{"compound": "BeO", "space_group": "Fm-3m", "lab value": "BeO (wurtzite, P63mc): bulk modulus 212 GPa (K' fixed at 4)", "method": "PBEsol", "K0 [GPa]": 254}
{"compound": "GeAsSe", "space_group": "Pnna", "system": "[100] axis strained uniaxially by +1.5%", "lab value": "GeAsSe (Pnna): a = 5.062, b = 10.117, c = 11.687 Å (diffraction, on the paper's own axes); unstrained GeAsSe (Pnna): density 5.03 g/cm³ (X-ray density, X-ray diffraction)", "method": "r²SCAN+D3(BJ)", "unit-cell parameter a [Å]": 5.158, "lattice parameter b [Å]": 10.11, "lattice constant c [Å]": 11.82, "mass density [g/cm³]": 4.881, "mean NN distance [Å]": 2.393, "shortest Se–neighbor distance in the first coordination shell [Å]": 2.359}
{"compound": "LiYI4", "space_group": "C2/m", "method": "TM", "remark": "doubtful: it includes the strain energy of another functional's geometry", "energy relative to the P2/m ordering [meV per atom]": 39.44}
{"compound": "MgCN2", "space_group": "I-42d", "lab value": "MgCN2 (R-3m): formation enthalpy -60.3 kcal/mol (298 K)", "method": "PET-OMAD-S (machine-learned potential)", "E_form [eV per atom]": -0.60}
{"compound": "Hf2ReMn3", "space_group": "R-3m", "method": "optPBE-vdW", "near-Fermi-level density of states (DOS, window half-width ≈ 0.2 eV) [states/eV per atom]": 0.821, "spin polarization near the Fermi level [%]": 28.09, "maximum local spin moment [μ_B]": 1.269}
{"compound": "Ba2PtCu", "space_group": "R3m", "method": "r2SCAN", "C13 [GPa]": 5.65, "C33 [GPa]": 22.86, "C44 [GPa]": 1.85, "Poisson's ratio νH in the Hill approximation": 0.343}
{"compound": "Sb4GaN4As", "space_group": "I-4m2", "system": "on the lattice of In4GaN4As", "method": "SCAN", "remark": "doubtful", "near-Fermi-level density of states (DOS, window half-width ≈ 0.2 eV) [states/eV per atom]": 0.400}
{"compound": "SrCuF4", "space_group": "Cmcm", "method": "PBEsol+DMFT", "calculated band-gap energy [eV]": 5.58}
{"compound": "CuPN2", "space_group": "I-42d", "system": "+0.8% biaxial strain in the (100) plane", "method": "GW (G0W0@HSE06)", "calculated lowest direct bandgap [eV]": 3.734}
{"compound": "ordered Ge0.125Si0.875", "space_group": "I-42m", "method": "r2SCAN", "remark": "without LO-TO splitting", "highest phonon wavenumber at q = 0 (without LO–TO splitting) [1/cm]": 510}
{"compound": "Pb2CdSnTe4", "space_group": "R3m", "system": "at a pressure of 0.5 GPa", "method": "HSE06", "calculated band-gap energy [eV]": 0.52}
{"compound": "YZrGe", "space_group": "I4/mmm", "method": "PBEsol", "E_form [eV per atom]": -0.77}
{"compound": "PtHgF6", "space_group": "R-3", "system": "+0.8% uniaxial strain along [0001]", "method": "DD-RSH-CAM", "calculated lowest direct bandgap [eV]": 6.106}
{"compound": "Sc2AgGa2", "space_group": "P4/mbm", "method": "HSE06", "C33 [GPa]": 127.6, "C44 [GPa]": 73.40, "Poisson's ratio νH in the Hill approximation": 0.225, "polycrystalline P-wave velocity [km/s]": 5.277, "speed of sound (shear waves, polycrystal) [km/s]": 3.143, "Debye temperature from elastic wave velocities [K]": 387.6}
{"compound": "NaSbO3", "space_group": "Cmcm", "system": "+1% uniaxial strain along [010]", "method": "PBEsol", "electron band mass [m₀]": 0.49}
{"compound": "NbCoSe2", "space_group": "P-4m2", "system": "(001) biaxial strain, ε = +1.2%", "method": "HSEsol", "net magnetic moment μ [Bohr magnetons per atom]": 0.18}
{"compound": "Fr4AuBr3", "space_group": "Cmmm", "method": "r2SCAN", "onset energy of strong light absorption (abs. coeff. 10/μm) [eV]": 3.730, "reflectance at 589 nm [%]": 8.607, "n(589 nm)": 1.830, "extinction coefficient at 589 nm": 0.000, "n(193 nm)": 1.786, "extinction coefficient at 193 nm": 0.508}
{"compound": "wurtzstannite Cu2ZnSiSe4", "system": "at a pressure of 1.5 GPa", "method": "PBEsol", "average volume per atom [Å³ per atom]": 20.4}
{"compound": "TaRuP", "space_group": "Pnma", "method": "PBEsol", "E_form [eV per atom]": -0.85}
{"compound": "Ruddlesden-Popper Sr2SnO4", "space_group": "I4/mmm", "system": "at a pressure of 6 GPa", "method": "MVS", "electron band mass [m₀]": 0.38}
{"compound": "TiNbV2N4", "space_group": "P4/mmm", "system": "(110) biaxial strain, ε = +2%", "method": "r2SCAN", "near-Fermi-level density of states (DOS, window half-width ≈ 0.2 eV) [states/eV per atom]": 0.713, "strain energy Es [meV per atom]": 14.46, "average in-plane stress (σxx + σyy)/2 (tensile > 0) [GPa]": 12.40}
{"compound": "CaIn2SiO6", "space_group": "Cc", "system": "(001) plane strained biaxially by -3.6%, remaining dimensions unchanged", "method": "r2SCAN", "remark": "doubtful", "direction-averaged hole mass mh (harmonic mean) [m₀]": 2.154}
{"compound": "LaY2O4", "space_group": "Cmcm", "system": "(001) biaxial strain, ε = +1.5%", "method": "HISS", "calculated band-gap energy [eV]": 0.00}
{"compound": "SrAu2P2", "space_group": "I4/mmm", "method": "mBEEF", "near-Fermi-level density of states (DOS, window half-width ≈ 0.2 eV) [states/eV per atom]": 0.178}
{"compound": "BaTaIrO6", "space_group": "P312", "method": "PBEsol", "remark": "doubtful", "mean NN distance [Å]": 2.054, "average distance from the Ir site to its 6 nearest neighbors [Å]": 1.975}
{"compound": "BaAgAl6", "space_group": "P4/mmm", "system": "with the lattice vectors of BaAgZn6", "method": "r2SCAN", "near-Fermi-level density of states (DOS, window half-width ≈ 0.2 eV) [states/eV per atom]": 0.258}
{"compound": "In5GaP3Sb3", "space_group": "Pmm2", "method": "SevenNet-l3i5 (machine-learned potential)", "lowest zone-centre optic mode frequency (negative when imaginary) [1/cm]": 32.11}
{"compound": "CoNi2Si2", "space_group": "I4/mmm", "method": "PBEsol", "average volume per atom [Å³ per atom]": 11.8}
{"compound": "BaMgCu2P2", "space_group": "P-3m1", "system": "(10-10) biaxial strain, ε = +3%", "method": "WC", "calculated band-gap energy [eV]": 0.00}
{"compound": "Ga2Te5", "space_group": "Cmc21", "system": "-0.8% uniaxial strain along [100]", "lab value": "Ga2Te5 (I4/m): smallest direct gap 1.36 eV (film, optical absorption corrected for scattering)", "method": "HSE06+D3", "calculated lowest direct bandgap [eV]": 1.484}
{"compound": "ordered Ba0.5Ca0.5Mg2As2", "space_group": "Cmme", "method": "LMBJ", "electron band mass [m₀]": 0.32}
{"compound": "MoWO6", "space_group": "P4mm", "system": "-0.8% uniaxial strain along [110]", "method": "r2SCAN", "remark": "doubtful: two programs disagree under PBEsol", "direction-averaged hole mass mh (harmonic mean) [m₀]": 1.779}